Compound  Space group  Case  Functional  Remark  Result  lab value
sidorenkite (MnNa3CPO7)  -  -  DFT (PBEsol)  doubtful  hole conductivity effective mass (directional harmonic mean) 2.006 m₀  -
WC-type VN  -  at 9 GPa  DFT (PBE)  doubtful: it includes the strain energy of another functional's geometry  enthalpy referenced to the rock salt (B1) polymorph -200.8 meV per atom  -
PbGe (lead germanide)  F-43m  -  AM05  -  density of states N(E) averaged over approximately EF ± 0.2 eV 0.174 states/eV per atom; mean Fermi speed 8.029 10⁵ m/s  -
beta-SnSe  -  -  LDA (VWN)  doubtful: it includes the strain energy of another functional's geometry  ΔE relative to Pnma -0.08 meV per atom  -
WGeSiO6  P2  +1.6% biaxial strain in the (010) plane, other dimensions held  rev-vdW-DF2  -  strain energy Es 2.202 meV per atom; average in-plane normal stress (+ tensile, − compressive) 1.557 GPa  -
TaSnSe4 (tantalum tin selenide)  P-3m1  -  PBE+D3(BJ)  -  mass per unit volume 7.302 g/cm³; mean nearest-neighbor separation 2.656 angstrom; lattice constant a 3.648 angstrom; lattice parameter c 12.15 angstrom; ⟨d⟩ from the Ta site to its 6 NNs 2.632 angstrom  -
ScCu2GaO4 (scandium copper gallium oxide)  P-3m1  at 12 GPa  DFT (PBE)  -  volume per atom 11.4 Å3/atom  -
NiAuCu2In2  P3m1  -  WC  -  formation energy -0.03 eV/atom  -
WB4 (tungsten boride)  Immm  -  r2SCAN meta-GGA  -  formation energy -0.12 eV/atom  -
SiSSe  P3m1  -  PBE+D3(BJ)  -  Voigt–Reuss–Hill shear modulus 31.71 GPa; Young's modulus E in the Hill approximation 76.94 GPa; elastic constant C12 41.20 GPa; elastic constant C13 9.05 GPa; elastic constant C33 37.77 GPa  -
ZrRuC (zirconium ruthenium carbide)  P-62m  -  PET-OMat-S (machine-learned potential)  -  minimum optical phonon frequency ω_min at the Γ point (imaginary modes negative) 147.4 1/cm  -
ordered Ga0.5Sc0.5N  P3m1  -  DFT (PBE)  -  formation energy -1.06 eV/atom  -
layered hexagonal AlN  P6_3/mmc  started as P63/mmc  AM05  -  computed minimum direct band gap 3.258 eV  AlN (F-43m): smallest direct gap = 5.93 eV (film, spectroscopic ellipsometry)
K2PbCuCl6  Fm-3m  on the lattice of K2PbCuBr6  r2SCAN meta-GGA  -  mean nearest-neighbor separation 2.850 angstrom; ⟨d⟩ from the Cl site to its 2 NNs 2.728 angstrom  -
CdPTe3  C2/m  -  PBE+D3(BJ)  -  smallest first-neighbour distance of cadmium 3.001 angstrom; longest Cd bond length in the first coordination shell 3.019 angstrom  -
La2FeAlO6 (lanthanum iron aluminum oxide)  P4/mmm  -  PET-OMat-S (machine-learned potential)  without LO-TO splitting  maximum zone-center phonon frequency (no LO-TO splitting) 679 1/cm  -
ordered Zr0.5Ti0.5CoSb  P-4m2  -  DFT (PBEsol)  doubtful  ε(0) 29.7  -
WSiC2  P3m1  -  DFT (PBEsol)  -  lattice constant a 3.094 angstrom; lattice parameter c 11.08 angstrom; mass per unit volume 8.536 g/cm³; mean nearest-neighbor separation 1.934 angstrom; smallest first-neighbour distance of silicon 1.885 angstrom; longest Si bond length in the first coordination shell 1.927 angstrom  -
K2TaNbO6  P4mm  -  PET-MAD-S 1.6+D3(BJ) (machine-learned potential)  -  volume per atom 12.8 Å3/atom  -
Ba2TiSnO6 (barium titanium tin oxide)  Fm-3m  -0.8% biaxial strain in the (001) plane  DFT (PBEsol)  -  volume per atom 13.1 Å3/atom  -
Sr2TiRuO6 (strontium titanium ruthenium oxide)  P4/mmm  -2.4% biaxial strain in the (100) plane  PET-OMat-S (machine-learned potential)  -  strain energy Es 15.22 meV per atom; average in-plane normal stress (+ tensile, − compressive) -8.646 GPa  -
ordered Mg0.5Cd0.5PbO2  I4mm  -  r2SCAN+rVV10  -  computed band gap 0.63 eV  -
ordered In0.5Ga0.5P0.625As0.375  Cm  Cm order with 58% unlike pairs  PET-MAD-S 1.6 (machine-learned potential)  -  relative energy vs. the Cm ordering with 50% heteroatomic pairs -1.238 meV per atom  -
YLuO3 (yttrium lutetium oxide)  P3m1  +2.4% uniaxial strain along [0001]  MACE-MPA-0 (machine-learned potential)  -  strain energy Es 3.302 meV per atom; uniaxial tensile stress (negative in compression) 3.339 GPa  -
WVS4  P-6m2  -0.5% uniaxial strain along [1-100]  PBE+D3(BJ)  -  lattice constant a 3.135 angstrom; lattice parameter c 11.85 angstrom; mass per unit volume 5.955 g/cm³; mean nearest-neighbor separation 2.369 angstrom; smallest first-neighbour distance of sulfur 2.338 angstrom; longest S bond length in the first coordination shell 2.405 angstrom  -
Sr3CrN3  P63/m  at 5 GPa  DFT (PBE)  -  lattice constant a 7.581 angstrom; lattice parameter c 5.171 angstrom; mass per unit volume 4.606 g/cm³; mean nearest-neighbor separation 2.111 angstrom; smallest first-neighbour distance of strontium 2.634 angstrom; longest Sr bond length in the first coordination shell 3.126 angstrom  Sr3CrN3 (P63/m) at ambient pressure: a = 7.724, c = 5.249 Å (single crystal, single-crystal X-ray diffraction)
rutile TiO2  -  on the lattice of MoO2  HSE06 hybrid DFT  -  computed band gap 3.04 eV  unstrained TiO2 (rutile, P42/mnm): band gap = 3.1 eV
CoNi  Pm-3m  -  EAM (force field)  -  ΔE relative to P4/nmm 48.69 meV per atom  -
HfSn2O6 (hafnium tin oxide)  I4/mmm  -  DFT (PBEsol)  -  volume per atom 10.9 Å3/atom  -
BaAl2ZrO6  P4/mmm  -  MACE-MPA-0 (machine-learned potential)  -  volume per atom 10.9 Å3/atom  -
ordered RuGe0.5Si0.5  P2_1  on the lattice of Co2GeSi  DFT (PBE)  doubtful: the gap is so narrow that the bands may be crossed or inverted  computed band gap 0.13 eV  unstrained RuGe0.5Si0.5 (alloy, P213): band gap = 0.2 eV (electrical transport)
kesterite SnZnCu2Se4  -  -0.75% biaxial strain in the (001) plane  PET-OMAD-S+D3(BJ) (machine-learned potential)  -  strain energy Es 0.509 meV per atom; average in-plane normal stress (+ tensile, − compressive) -0.490 GPa  -